Simulation summary

## Ag7Al (P4/mmm)
HSE06 results
remark: doubtful
average DOS within approximately ±0.4 eV of the Fermi level: 0.262 states/eV per atom

## Nb3Se4 (P6_3/m), Si_Nb, 1 in 12
N12 results
average DOS within approximately ±0.4 eV of the Fermi level: 0.459 states/eV per atom

## Pt2Si3(10-10) (P6_3/mmc), 6.8 Å film
SG4 results
computed band gap Eg: 0.00 eV

## Sc6Sn2O(0001) (P-3m1), 20.4 Å film
r2SCAN results
work function: 3.82 eV

## Mg2NiGa8 (P4/mmm), Va_Ga (q = 0) (site 1 of 3), 33-atom cell
PBEsol results
average DOS within approximately ±0.4 eV of the Fermi level: 0.352 states/eV per atom

## lead sesquioxide (Pb2O3) (Pnma)
SevenNet-l3i5 (machine-learned potential) results
mean atomic volume: 15.8 Å^3/atom
measured: Pb2O3 (P21/c): volume 15.28 Å³/atom (diffraction)

## manganese (Mn) (R-3m), (0001) facet, 9.9 Å film
r2SCAN results
remark: doubtful: it includes the strain energy of another functional's geometry
surface formation energy: 2.88 J/m2

## Zr2Ni2GeSb(110) (I-42d), 4.2 Å film
r2SCAN results
surface formation energy: 1.70 J/m2